Relaxed structures from a DFT study of B on O's site in SrBi2Ta2O9 (Cmc21)

They can include metastable forms and reference structures, such as a clean host or a free molecule. Learned potentials proposed many of the starting structures, and made any amorphous part.

A periodic cell (BBi36O161Sr18Ta36, charge +5), relaxed in r2SCAN:
252
Lattice="12.5713 8.3291 0 12.5713 -8.3291 0 0 0 -16.6749" pbc="T T T"
O 16.399 -4.678 -16.36
Bi 20.048 1.511 -16.372
Bi 7.679 4.579 -16.369
Bi 7.626 -1.252 -16.266
Bi 17.566 -1.203 -16.277
Bi 17.655 4.299 -16.336
O 14.657 -2.592 -15.628
O 10.484 -2.721 -15.509
O 2.088 0.122 -15.541
O 23.077 0.079 -15.501
O 10.454 2.857 -15.524
O 14.73 2.883 -15.546
O 10.915 -5.514 -15.414
O 14.415 -5.417 -15.359
B 15.828 -5.446 -15.405
O 10.859 0.058 -15.41
O 14.286 0.092 -15.375
O 10.898 5.597 -15.41
O 14.364 5.636 -15.397
O 6.275 0.181 -15.306
O 6.318 -2.69 -15.118
O 18.869 -2.712 -15.106
O 18.86 0.083 -15.112
O 18.825 2.854 -15.136
O 3.842 2.033 -14.514
O 8.61 -1.001 -14.152
O 12.653 -7.191 -14.053
O 12.566 -1.619 -14.09
O 16.537 -1.056 -14.124
O 21.157 1.732 -14.084
O 12.601 3.952 -14.107
O 8.64 4.589 -14.13
Sr 12.554 -4.132 -13.974
Ta 10.492 -1.372 -14.012
Ta 14.672 -1.364 -14.018
Sr 12.572 1.413 -13.993
Ta 22.969 1.416 -14.02
Ta 10.476 4.178 -14.019
Ta 14.697 4.164 -14.003
O 16.554 4.538 -14.025
Sr 12.558 6.868 -13.988
Ta 1.968 1.255 -13.914
Bi 7.523 -4.331 -13.543
Bi 4.98 -1.656 -13.49
Bi 20.142 -1.507 -13.501
Bi 17.598 1.232 -13.501
Bi 7.593 1.157 -13.432
Bi 17.552 -4.109 -13.256
O 14.702 -2.924 -12.841
O 2.3 -0.159 -12.769
O 10.481 2.708 -12.753
O 14.676 2.664 -12.765
O 10.47 -2.85 -12.74
O 23.066 -0.054 -12.747
O 14.375 -5.681 -12.585
O 10.888 -5.602 -12.644
O 10.856 -0.055 -12.634
O 14.292 -0.083 -12.602
O 10.884 5.505 -12.624
O 14.284 5.48 -12.604
O 6.259 2.694 -12.477
O 6.274 -0.121 -12.351
O 6.31 -2.89 -12.321
O 18.863 -2.767 -12.254
O 18.886 -0.058 -12.313
O 18.84 2.69 -12.339
O 8.614 1.037 -11.432
O 12.626 7.214 -11.362
O 8.613 -4.532 -11.341
O 16.56 -4.402 -11.325
O 12.614 -3.94 -11.349
O 3.963 -1.824 -11.328
O 21.219 -1.733 -11.335
O 16.535 1.032 -11.314
O 12.552 1.61 -11.312
Ta 10.445 -4.182 -11.239
Ta 14.632 -4.15 -11.219
Sr 12.553 -1.383 -11.198
Ta 10.495 1.39 -11.235
Ta 14.688 1.374 -11.228
Sr 12.571 4.138 -11.221
Ta 10.503 6.933 -11.237
Ta 14.677 6.879 -11.181
Sr 12.542 -6.935 -11.143
Bi 20.114 1.545 -10.758
Bi 17.597 4.296 -10.75
Bi 7.534 -1.272 -10.738
Bi 17.608 -1.203 -10.701
Bi 5.058 1.546 -10.692
Bi 7.634 4.372 -10.65
O 10.481 -2.711 -9.969
O 14.672 -2.647 -10.017
O 2.135 0.09 -9.993
O 23.083 0.077 -9.955
O 10.439 2.86 -9.971
O 14.669 2.878 -9.987
O 10.874 -5.493 -9.851
O 10.827 0.057 -9.853
O 10.913 5.617 -9.856
O 14.32 -5.469 -9.834
O 14.274 0.075 -9.831
O 14.253 5.608 -9.81
O 6.301 -2.705 -9.564
O 6.285 0.083 -9.566
O 6.35 2.868 -9.57
O 18.875 -2.664 -9.518
O 18.894 0.093 -9.528
O 18.847 2.847 -9.548
O 8.609 -1.039 -8.555
O 3.985 1.752 -8.587
O 21.197 1.756 -8.554
O 16.526 4.538 -8.553
O 8.644 4.575 -8.597
O 12.602 -7.159 -8.524
O 12.567 -1.618 -8.536
Ta 10.467 -1.38 -8.456
Ta 14.672 -1.367 -8.454
O 16.526 -1.006 -8.546
O 12.562 3.911 -8.511
Ta 10.467 -6.927 -8.45
Sr 12.575 -4.159 -8.406
Ta 2.122 1.395 -8.448
Sr 12.562 1.383 -8.435
Ta 10.511 4.179 -8.444
Ta 14.685 4.167 -8.449
Sr 12.568 6.97 -8.401
Bi 7.56 -4.341 -7.995
Bi 17.632 -4.329 -7.955
Bi 5.032 -1.569 -7.982
Bi 20.133 -1.521 -7.963
Bi 7.587 1.204 -7.973
Bi 17.609 1.224 -7.983
O 14.678 -2.882 -7.232
O 10.466 -2.848 -7.172
O 2.141 -0.094 -7.201
O 23.031 -0.064 -7.164
O 10.427 2.71 -7.179
O 14.714 2.671 -7.214
O 10.874 -5.6 -7.072
O 14.321 -5.621 -7.055
O 10.863 -0.05 -7.079
O 14.276 -0.07 -7.054
O 10.857 5.511 -7.062
O 14.285 5.482 -7.053
O 6.311 -2.876 -6.804
O 18.875 -2.859 -6.771
O 6.29 -0.093 -6.795
O 18.879 -0.069 -6.766
O 6.34 2.677 -6.776
O 18.848 2.694 -6.774
O 8.611 -4.55 -5.786
O 16.556 -4.515 -5.787
O 3.973 -1.763 -5.768
O 8.64 0.985 -5.774
O 16.516 0.984 -5.752
O 12.572 1.649 -5.791
O 12.579 7.183 -5.752
Sr 12.584 -6.936 -5.656
Ta 10.455 -4.186 -5.688
Ta 14.708 -4.165 -5.688
O 12.581 -3.957 -5.73
O 21.198 -1.77 -5.715
Sr 12.556 -1.422 -5.688
Ta 10.496 1.374 -5.674
Ta 14.674 1.394 -5.708
Ta 10.483 6.935 -5.664
Ta 14.693 6.92 -5.68
Sr 12.576 4.171 -5.644
Bi 7.6 -1.22 -5.259
Bi 17.632 4.272 -5.291
Bi 17.581 -1.216 -5.228
Bi 5.083 1.503 -5.243
Bi 20.122 1.536 -5.217
Bi 7.581 4.361 -5.236
O 14.698 -2.645 -4.464
O 10.481 -2.728 -4.38
O 2.099 0.087 -4.408
O 23.055 0.062 -4.365
O 10.5 2.84 -4.382
O 14.689 2.868 -4.429
O 10.831 -5.522 -4.297
O 14.325 -5.475 -4.271
O 10.911 0.033 -4.299
O 14.207 0.092 -4.298
O 10.897 5.598 -4.288
O 14.294 5.621 -4.276
O 6.358 -2.754 -4.058
O 6.328 0.069 -4.061
O 18.821 -2.731 -3.992
O 18.893 0.04 -3.999
O 18.834 2.829 -4.016
O 6.331 2.857 -4.012
O 16.515 -0.93 -3.072
Sr 12.518 -4.175 -2.985
Ta 14.659 -1.286 -2.986
O 8.648 -0.988 -3.022
O 3.993 1.676 -2.965
O 21.173 1.737 -2.974
O 8.634 4.547 -3.001
O 16.549 4.535 -3.035
O 12.573 -7.117 -2.933
Ta 10.453 -6.925 -2.897
O 12.601 -1.667 -2.935
Ta 10.493 -1.376 -2.899
Ta 2.124 1.406 -2.921
Sr 12.556 1.436 -2.87
O 12.616 3.957 -2.934
Ta 10.473 4.197 -2.901
Ta 14.685 4.165 -2.914
Sr 12.597 6.969 -2.898
Bi 5.031 -1.718 -2.609
Bi 7.506 -4.37 -2.48
Bi 17.723 -4.428 -2.497
Bi 20.076 -1.531 -2.528
Bi 7.642 1.167 -2.467
Bi 17.573 1.182 -2.434
O 14.865 -2.848 -1.738
O 10.464 -2.841 -1.587
O 23.025 -0.053 -1.584
O 2.045 -0.03 -1.61
O 10.478 2.725 -1.615
O 14.721 2.689 -1.64
O 10.854 -5.569 -1.501
O 14.368 -5.562 -1.489
O 14.289 -0.068 -1.508
O 10.891 -0.032 -1.534
O 10.882 5.523 -1.511
O 14.372 5.519 -1.492
O 6.348 -0.219 -1.363
O 6.258 -2.928 -1.281
O 18.906 -2.91 -1.27
O 18.873 -0.105 -1.226
O 6.233 2.514 -1.193
O 18.812 2.68 -1.204
Ta 14.524 -3.973 -0.301
O 8.646 0.954 -0.293
Sr 12.586 -6.955 -0.166
O 12.633 -3.897 -0.212
O 4.023 -1.458 -0.233
Bi 4.961 0.917 -0.17
O 16.533 0.96 -0.22
O 12.591 1.619 -0.189
O 12.574 7.17 -0.177
O 8.567 -4.518 -0.148
Ta 10.375 -4.188 -0.122
O 21.219 -1.853 -0.136
Ta 2.134 -1.396 -0.129
Sr 12.524 -1.303 -0.091
Ta 10.469 1.392 -0.128
Ta 14.687 1.381 -0.117
Sr 12.606 4.153 -0.106
Ta 10.544 6.935 -0.117

A periodic cell (BBi36O161Sr18Ta36, charge +4, atomic moments summing to 0.6 μB), relaxed in r2SCAN with forces of up to 0.10 eV/Å left:
252
Lattice="12.5713 8.3291 0 12.5713 -8.3291 0 0 0 -16.6749" pbc="T T T"
Bi 5.266 1.332 -16.555
Bi 20.025 1.507 -16.396
O 16.387 -4.636 -16.291
Bi 7.611 -1.327 -16.284
Bi 17.556 -1.196 -16.291
Bi 7.512 4.275 -16.3
Bi 17.607 4.302 -16.333
O 14.648 -2.607 -15.64
O 2.284 0.189 -15.559
O 14.711 2.897 -15.564
O 10.545 -2.739 -15.505
O 23.072 0.08 -15.503
O 10.469 2.847 -15.51
O 10.931 -5.53 -15.418
B 15.748 -5.361 -15.391
O 10.848 0.055 -15.407
O 14.285 0.092 -15.381
O 10.834 5.596 -15.412
O 14.351 5.664 -15.367
O 14.395 -5.418 -15.314
O 6.316 0.019 -15.16
O 6.323 -2.741 -15.12
O 18.82 -2.747 -15.079
O 18.874 0.055 -15.125
O 6.304 2.757 -15.138
O 18.807 2.817 -15.129
O 8.622 -1.11 -14.166
O 16.532 -1.052 -14.154
O 12.661 -7.267 -14.072
O 12.585 -1.611 -14.096
O 21.136 1.713 -14.065
O 12.59 3.963 -14.107
O 8.603 4.506 -14.106
O 16.554 4.52 -14.089
Sr 12.535 -4.105 -13.953
Ta 10.484 -1.378 -14.012
Ta 14.669 -1.366 -14.02
Sr 12.57 1.412 -13.989
Ta 22.936 1.403 -14.029
Ta 10.445 4.161 -14.014
Ta 14.696 4.168 -14.011
Sr 12.516 6.813 -13.998
Ta 1.917 1.217 -13.942
Bi 7.512 -4.344 -13.557
Bi 17.738 -4.231 -13.5
Bi 5.023 -1.637 -13.513
Bi 20.137 -1.523 -13.533
Bi 7.547 1.211 -13.538
Bi 17.603 1.222 -13.517
O 14.692 -2.926 -12.839
O 2.315 -0.172 -12.79
O 23.057 -0.065 -12.758
O 14.692 2.66 -12.78
O 10.905 -5.63 -12.661
O 10.507 -2.86 -12.739
O 10.48 2.693 -12.741
O 14.461 -5.705 -12.633
O 10.855 -0.061 -12.631
O 14.306 -0.089 -12.608
O 10.86 5.493 -12.625
O 14.295 5.466 -12.597
O 6.259 -0.102 -12.368
O 6.317 2.657 -12.369
O 6.315 -2.895 -12.336
O 18.882 -2.838 -12.329
O 18.893 -0.089 -12.342
O 18.834 2.679 -12.337
O 8.643 -4.558 -11.36
O 12.618 -3.995 -11.363
O 12.626 7.217 -11.384
O 16.586 -4.464 -11.311
O 3.964 -1.825 -11.312
O 21.214 -1.73 -11.342
O 8.624 1.01 -11.335
O 16.535 1.006 -11.328
O 12.584 1.609 -11.321
Ta 10.48 -4.19 -11.243
Ta 14.731 -4.161 -11.24
Sr 12.578 -1.411 -11.209
Ta 10.471 1.37 -11.234
Ta 14.682 1.376 -11.234
Sr 12.567 4.128 -11.227
Ta 10.494 6.933 -11.241
Ta 14.681 6.877 -11.188
Sr 12.557 -6.923 -11.131
Bi 7.545 -1.209 -10.768
Bi 20.119 1.561 -10.77
Bi 17.6 4.325 -10.75
Bi 17.598 -1.207 -10.733
Bi 5.054 1.584 -10.704
Bi 7.613 4.353 -10.686
O 10.506 -2.723 -9.968
O 14.691 -2.66 -10.027
O 2.135 0.09 -9.998
O 23.085 0.075 -9.958
O 10.473 2.851 -9.963
O 14.691 2.884 -9.994
O 10.876 -5.507 -9.852
O 14.328 -5.485 -9.851
O 10.882 0.041 -9.857
O 10.921 5.618 -9.862
O 14.285 0.07 -9.835
O 14.244 5.613 -9.815
O 6.311 -2.689 -9.563
O 18.876 -2.663 -9.552
O 6.287 0.098 -9.561
O 18.883 0.097 -9.554
O 6.349 2.879 -9.546
O 18.847 2.852 -9.549
O 8.632 -1.028 -8.58
O 16.539 -1.01 -8.574
O 3.988 1.764 -8.561
O 21.196 1.756 -8.557
O 8.653 4.577 -8.602
O 16.525 4.564 -8.568
O 12.602 -7.156 -8.521
Ta 10.466 -6.925 -8.453
O 12.59 -1.631 -8.527
Ta 10.48 -1.375 -8.471
Ta 14.684 -1.37 -8.461
Ta 2.13 1.405 -8.457
O 12.577 3.913 -8.509
Ta 10.51 4.179 -8.454
Ta 14.686 4.177 -8.458
Sr 12.596 -4.165 -8.435
Sr 12.574 1.387 -8.447
Sr 12.572 6.976 -8.406
Bi 7.542 -4.328 -7.994
Bi 17.634 -4.322 -7.964
Bi 5.043 -1.549 -8.005
Bi 20.136 -1.52 -7.998
Bi 7.584 1.218 -7.981
Bi 17.616 1.232 -8.012
O 14.707 -2.887 -7.237
O 10.474 -2.836 -7.171
O 2.143 -0.093 -7.209
O 23.034 -0.061 -7.168
O 10.432 2.721 -7.172
O 14.736 2.674 -7.224
O 10.871 -5.594 -7.078
O 14.323 -5.618 -7.053
O 14.295 -0.07 -7.058
O 10.873 -0.042 -7.086
O 10.871 5.513 -7.069
O 14.293 5.483 -7.051
O 6.304 -2.859 -6.793
O 18.89 -2.849 -6.791
O 6.301 -0.091 -6.795
O 18.89 -0.059 -6.792
O 6.347 2.693 -6.788
O 18.834 2.702 -6.781
O 8.609 -4.523 -5.783
O 16.561 -4.522 -5.756
O 3.971 -1.755 -5.766
O 8.647 0.993 -5.766
O 12.586 1.658 -5.796
O 12.583 7.19 -5.763
Sr 12.591 -6.931 -5.659
Ta 10.454 -4.18 -5.705
Ta 14.709 -4.164 -5.69
O 12.586 -3.95 -5.738
O 21.206 -1.764 -5.744
Ta 2.121 -1.4 -5.685
Sr 12.558 -1.416 -5.705
O 16.515 0.966 -5.742
Ta 10.494 1.377 -5.679
Ta 14.68 1.413 -5.716
Ta 10.489 6.934 -5.674
Sr 12.579 4.177 -5.647
Bi 7.606 4.378 -5.261
Bi 7.569 -1.236 -5.249
Bi 17.596 -1.183 -5.239
Bi 5.079 1.521 -5.245
Bi 20.099 1.547 -5.232
Bi 17.604 4.344 -5.247
O 14.685 -2.629 -4.476
O 10.489 -2.733 -4.373
O 2.098 0.102 -4.415
O 23.074 0.064 -4.368
O 10.498 2.838 -4.373
O 14.714 2.886 -4.434
O 10.837 -5.523 -4.309
O 14.32 -5.454 -4.257
O 10.915 0.033 -4.3
O 14.196 0.109 -4.299
O 10.901 5.604 -4.292
O 14.288 5.633 -4.276
O 18.829 -2.752 -3.995
O 6.334 -2.723 -4.017
O 6.327 0.083 -4.041
O 18.877 0.081 -4.021
O 6.364 2.857 -4.046
O 18.83 2.857 -4.015
O 16.515 -0.934 -3.081
Sr 12.503 -4.173 -3.008
Ta 14.656 -1.262 -3.007
O 8.641 -0.992 -3.013
O 4.002 1.724 -3.043
O 21.177 1.739 -2.972
O 12.608 3.951 -2.95
O 8.647 4.571 -3.001
O 16.536 4.594 -2.989
O 12.599 -7.089 -2.913
Ta 10.447 -6.921 -2.912
O 12.592 -1.661 -2.919
Ta 10.491 -1.378 -2.904
Ta 2.155 1.406 -2.923
Sr 12.548 1.445 -2.864
Ta 10.485 4.202 -2.899
Ta 14.682 4.184 -2.903
Sr 12.596 6.988 -2.883
Bi 17.743 -4.317 -2.629
Bi 7.492 -4.337 -2.499
Bi 5.016 -1.628 -2.46
Bi 7.644 1.154 -2.507
Bi 17.589 1.199 -2.464
Bi 20.127 -1.574 -2.388
O 14.866 -2.849 -1.77
O 14.723 2.688 -1.652
O 10.445 -2.831 -1.579
O 2.11 -0.054 -1.628
O 23.094 -0.031 -1.587
O 10.482 2.741 -1.6
O 10.838 -5.553 -1.511
O 14.293 -0.07 -1.51
O 10.86 -0.022 -1.531
O 10.908 5.542 -1.513
O 14.308 5.516 -1.486
O 14.419 -5.583 -1.444
O 6.341 -0.093 -1.255
O 6.335 2.677 -1.272
O 6.301 -2.883 -1.244
O 18.85 -2.906 -1.238
O 18.868 -0.073 -1.22
O 18.822 2.695 -1.233
O 12.632 -3.891 -0.262
Ta 14.502 -3.948 -0.345
O 3.993 -1.729 -0.261
Sr 12.541 -6.978 -0.221
O 21.194 -1.727 -0.244
O 8.618 1.016 -0.241
O 16.529 0.96 -0.206
O 12.592 1.613 -0.196
O 8.561 -4.491 -0.107
Ta 10.366 -4.191 -0.121
Ta 2.139 -1.398 -0.131
Sr 12.513 -1.285 -0.088
Ta 10.45 1.391 -0.124
Ta 14.682 1.386 -0.12
Sr 12.588 4.16 -0.092
Ta 10.472 6.926 -0.123
O 12.62 7.2 -0.119

A periodic cell (BBi16O71Sr8Ta16, charge +5), relaxed in HSE06 with forces of up to 0.46 eV/Å left:
112
Lattice="0 0 -11.1166 0 11.1055 -5.5583 12.5713 -2.7764 0" pbc="T T T"
O 1.732 8.436 -15.406
O 10.552 8.377 -15.447
O 6.336 8.426 -15.081
O 8.673 4.507 -14.154
O 0.036 6.724 -14.059
Ta 2.106 7.056 -14.072
O 3.958 7.365 -14.113
Ta 10.526 4.172 -13.997
Sr 12.526 6.907 -14.004
Bi 5.17 3.881 -13.512
Bi 7.565 6.786 -13.519
Bi 5.023 9.445 -13.42
O 2.246 5.474 -12.853
O 10.521 2.734 -12.678
O 10.448 8.309 -12.69
O 1.808 2.759 -12.612
O 10.864 5.531 -12.646
O 1.72 8.266 -12.602
O 6.42 5.355 -12.368
O 6.2 2.468 -12.287
O 6.297 8.142 -12.318
Ta 1.959 4.354 -11.405
O 8.646 0.997 -11.336
Sr 0.014 1.378 -11.265
O 0.077 4.411 -11.318
O 8.682 6.462 -11.255
O 3.962 9.278 -11.28
O 0.008 9.968 -11.344
Bi 4.958 0.882 -11.212
Ta 10.435 1.371 -11.217
Sr 12.528 4.219 -11.204
Ta 10.566 6.965 -11.217
Ta 2.134 9.657 -11.166
O 3.8 3.641 -10.797
Bi 7.755 4.582 -10.76
Bi 7.58 -1.28 -10.697
Bi 5.062 7.029 -10.693
O 2.087 5.737 -10.064
O 2.081 0.121 -9.968
O 10.937 0.019 -9.866
O 10.556 2.814 -9.912
O 10.929 5.594 -9.859
O 10.507 8.377 -9.901
O 1.829 2.902 -9.798
B 3.23 2.875 -9.834
O 1.689 8.417 -9.799
O 6.277 0.152 -9.724
O 6.318 8.391 -9.575
O 6.37 5.619 -9.548
O 3.813 2.045 -8.945
O 8.623 -1.003 -8.572
O 8.684 4.558 -8.556
O 3.973 7.287 -8.598
Ta 10.437 -1.353 -8.453
O 0.079 1.14 -8.457
O 0.062 6.731 -8.468
Sr 12.567 1.43 -8.418
Ta 10.512 4.2 -8.44
Ta 2.087 6.938 -8.442
Sr 0.008 9.764 -8.407
Ta 1.961 1.263 -8.33
Bi 5 9.345 -8.048
Bi 7.596 6.772 -7.881
Bi 7.56 1.173 -7.832
Bi 4.993 4.171 -7.634
O 2.159 5.405 -7.274
O 2.272 -0.155 -7.194
O 10.905 -0.028 -7.106
O 10.535 2.751 -7.143
O 10.891 5.55 -7.08
O 10.501 8.317 -7.119
O 1.81 2.655 -7.016
O 1.829 8.27 -7.035
O 6.235 2.641 -6.87
O 6.327 -0.163 -6.774
O 6.268 8.188 -6.782
O 6.321 5.504 -6.675
O 8.647 1.054 -5.876
O 3.985 3.932 -5.757
O 0.05 4.386 -5.776
O 3.992 9.635 -5.776
O 0.031 9.954 -5.754
Ta 10.496 1.388 -5.693
Ta 2.075 4.194 -5.653
O 8.663 6.569 -5.736
Ta 10.513 6.936 -5.659
Sr 0.001 6.956 -5.674
Ta 2.096 9.757 -5.697
Sr 12.552 -1.367 -5.591
Bi 7.568 -1.256 -5.138
Bi 5.07 1.505 -5.089
Bi 7.665 4.381 -5.074
Bi 5.09 7.094 -5.1
O 2.094 5.697 -4.457
O 2.095 0.099 -4.433
O 10.534 2.795 -4.361
O 10.855 0.038 -4.329
O 1.758 2.875 -4.274
O 10.9 5.572 -4.31
O 6.357 0.12 -4.029
O 6.313 2.906 -3.976
O 6.327 5.667 -3.959
O 8.653 -0.994 -2.986
O 0.021 1.224 -2.961
Sr 12.523 1.41 -2.955
O 3.975 1.693 -3.017
Ta 10.492 -1.352 -2.869
Ta 2.104 1.421 -2.914
Bi 7.618 1.164 -2.396
O 2.058 -0.036 -1.637
O 10.904 0.008 -1.522
O 6.342 -0.219 -1.317

A periodic cell (BBi16O71Sr8Ta16, charge +4, net moment 1 μB), relaxed in HSE06 with forces of up to 0.49 eV/Å left:
112
Lattice="0 0 -11.1166 0 11.1055 -5.5583 12.5713 -2.7764 0" pbc="T T T"
O 10.545 8.355 -15.442
O 1.667 8.464 -15.382
O 6.284 8.388 -15.106
O 8.641 4.472 -14.157
O 3.924 7.342 -14.178
Ta 2.06 7.07 -14.096
Ta 10.473 4.142 -13.992
O 0.013 6.716 -14.043
Sr 12.456 6.859 -13.97
Bi 5.175 4.016 -13.668
Bi 5.029 9.46 -13.458
Bi 7.554 6.731 -13.389
O 2.235 5.459 -12.885
O 10.487 2.727 -12.657
O 10.483 8.301 -12.686
O 1.843 2.734 -12.552
O 10.809 5.518 -12.631
O 1.72 8.228 -12.592
O 6.283 2.614 -12.382
O 6.328 5.356 -12.325
O 6.271 8.167 -12.311
Ta 1.917 4.384 -11.439
O 0.032 9.946 -11.359
Sr 12.533 -1.41 -11.31
O 8.598 1.048 -11.252
O 0.06 4.416 -11.349
O 8.628 6.62 -11.297
O 3.924 9.245 -11.269
Ta 10.386 1.359 -11.205
Sr 12.48 4.232 -11.193
Ta 10.461 6.946 -11.213
Ta 2.08 9.653 -11.157
Bi 5.258 1.349 -10.93
Bi 7.523 -1.351 -10.714
O 3.774 3.688 -10.71
Bi 7.5 4.268 -10.651
Bi 4.984 7.134 -10.654
O 2.063 5.733 -10.073
O 2.219 0.17 -9.985
O 10.927 -0.003 -9.858
O 10.547 2.793 -9.889
O 10.873 5.592 -9.85
O 10.538 8.368 -9.883
B 3.126 2.947 -9.825
O 1.655 8.406 -9.788
O 1.792 2.893 -9.738
O 6.312 0.031 -9.581
O 6.269 2.781 -9.56
O 6.269 5.6 -9.478
O 6.276 8.418 -9.544
O 3.914 7.344 -8.568
Ta 10.382 -1.38 -8.452
O 8.588 -1.106 -8.547
O 0.074 1.077 -8.45
O 8.642 4.505 -8.535
O 0.022 6.712 -8.479
Sr 12.516 1.444 -8.382
Ta 10.471 4.188 -8.437
Ta 2.054 6.941 -8.421
Sr 12.547 6.99 -8.408
Ta 1.891 1.21 -8.348
Bi 7.5 1.211 -7.944
Bi 5.151 4.088 -7.878
Bi 7.554 6.784 -7.94
Bi 5.001 9.45 -7.942
O 2.132 5.392 -7.271
O 2.289 -0.185 -7.216
O 10.873 -0.05 -7.109
O 1.904 2.611 -7.053
O 10.505 2.745 -7.117
O 10.877 5.54 -7.077
O 10.493 8.312 -7.106
O 1.724 8.253 -7.026
O 6.28 -0.146 -6.783
O 6.257 2.617 -6.807
O 6.335 5.455 -6.759
O 6.292 8.215 -6.771
O 8.64 1.008 -5.784
O 0.04 4.319 -5.793
O 3.927 9.312 -5.773
Ta 10.464 1.356 -5.69
O 3.981 3.861 -5.706
Sr 12.536 4.13 -5.67
Ta 2.136 4.174 -5.662
O 8.644 6.583 -5.75
Ta 10.489 6.919 -5.658
Ta 2.102 9.752 -5.711
O 0.032 9.979 -5.733
Sr 12.534 -1.385 -5.568
Bi 7.508 -1.224 -5.186
Bi 5.03 1.553 -5.129
Bi 7.622 4.38 -5.128
Bi 5.008 7.105 -5.119
O 2.069 5.696 -4.479
O 2.078 0.099 -4.426
O 10.853 0.008 -4.31
O 10.54 2.763 -4.337
O 1.727 2.862 -4.263
O 10.866 5.548 -4.309
O 6.313 0.12 -4.004
O 6.33 2.878 -4.009
O 6.269 5.582 -3.954
O 3.961 1.73 -3.059
O 8.627 -1.019 -2.972
Sr 12.497 1.399 -2.987
Ta 10.461 -1.366 -2.872
O 0.028 1.229 -2.891
Ta 2.122 1.426 -2.91
Bi 7.576 1.148 -2.461
O 2.123 -0.08 -1.648
O 10.845 0.005 -1.51
O 6.32 -0.114 -1.206

A periodic cell (BBi16O71Sr8Ta16, charge +3), relaxed in HSE06 with forces of up to 0.40 eV/Å left:
112
Lattice="0 0 -11.1166 0 11.1055 -5.5583 12.5713 -2.7764 0" pbc="T T T"
O 10.548 8.356 -15.455
O 1.659 8.415 -15.404
O 6.282 8.398 -15.108
O 8.653 4.499 -14.158
O 3.928 7.345 -14.18
Ta 2.07 7.044 -14.081
Ta 10.482 4.156 -13.997
O 0.023 6.697 -14.026
Sr 12.5 6.896 -13.988
Bi 5.168 4.015 -13.671
Bi 7.556 6.739 -13.403
Bi 5.028 9.471 -13.45
O 2.265 5.458 -12.845
O 10.473 2.731 -12.673
O 10.497 8.302 -12.694
O 1.812 2.74 -12.58
O 10.838 5.526 -12.639
O 1.73 8.251 -12.61
O 6.265 2.631 -12.378
O 6.331 5.364 -12.336
O 6.276 8.168 -12.312
O 0.053 4.442 -11.365
Ta 1.929 4.352 -11.394
O 0.049 9.962 -11.371
Sr 12.552 -1.41 -11.272
O 8.607 1.048 -11.27
O 8.644 6.615 -11.318
O 3.938 9.246 -11.268
Ta 10.401 1.367 -11.217
Sr 12.506 4.232 -11.202
Ta 10.476 6.948 -11.224
Ta 2.095 9.672 -11.173
Bi 5.208 1.396 -10.875
Bi 7.523 -1.32 -10.702
Bi 7.505 4.285 -10.666
Bi 4.988 7.143 -10.653
O 3.688 3.577 -10.647
O 2.068 5.733 -10.063
O 2.135 0.089 -9.963
O 10.919 0.013 -9.866
O 10.539 2.802 -9.905
O 10.888 5.596 -9.861
O 10.537 8.371 -9.895
O 1.657 2.894 -9.789
O 1.669 8.411 -9.804
B 3.036 2.798 -9.725
O 6.306 0.045 -9.555
O 6.263 2.806 -9.565
O 6.28 5.615 -9.499
O 6.279 8.426 -9.54
O 8.62 -1.092 -8.556
O 8.649 4.515 -8.552
O 3.919 7.338 -8.566
Ta 10.425 -1.375 -8.456
O 0.072 1.107 -8.472
O 0.021 6.709 -8.496
Ta 1.95 1.261 -8.354
Sr 12.524 1.431 -8.382
Ta 10.481 4.186 -8.446
Ta 2.061 6.943 -8.427
Sr 12.559 6.983 -8.415
Bi 7.514 1.198 -7.923
Bi 5.122 4.058 -7.913
Bi 7.553 6.768 -7.929
Bi 5.01 9.469 -7.925
O 2.127 5.403 -7.258
O 2.362 -0.139 -7.2
O 10.874 -0.041 -7.103
O 10.497 2.744 -7.129
O 10.877 5.533 -7.085
O 10.478 8.303 -7.117
O 1.829 2.63 -7.023
O 1.712 8.251 -7.044
O 6.294 -0.155 -6.77
O 6.239 2.601 -6.817
O 6.337 5.438 -6.764
O 6.29 8.208 -6.768
O 8.644 1.014 -5.783
O 0.026 4.345 -5.779
O 3.924 9.303 -5.773
O 0.018 9.963 -5.762
Ta 10.473 1.366 -5.683
O 3.966 3.832 -5.712
Sr 12.548 4.131 -5.671
Ta 2.128 4.163 -5.662
O 8.653 6.558 -5.748
Ta 10.499 6.919 -5.663
Ta 2.095 9.738 -5.702
Sr 12.539 -1.382 -5.59
Bi 7.521 -1.221 -5.162
Bi 5.024 1.551 -5.135
Bi 7.615 4.388 -5.143
Bi 5.01 7.113 -5.126
O 2.076 5.673 -4.456
O 2.085 0.097 -4.422
O 10.861 0.016 -4.308
O 10.535 2.783 -4.345
O 1.71 2.854 -4.264
O 10.892 5.555 -4.309
O 6.312 0.122 -3.998
O 6.315 2.886 -4.017
O 6.271 5.59 -3.96
O 3.954 1.74 -3.058
O 8.639 -1.01 -2.975
Sr 12.514 1.398 -2.968
Ta 10.474 -1.369 -2.872
O 0.022 1.207 -2.9
Ta 2.117 1.425 -2.904
Bi 7.561 1.15 -2.428
O 2.127 -0.079 -1.64
O 10.861 0 -1.511
O 6.317 -0.125 -1.202
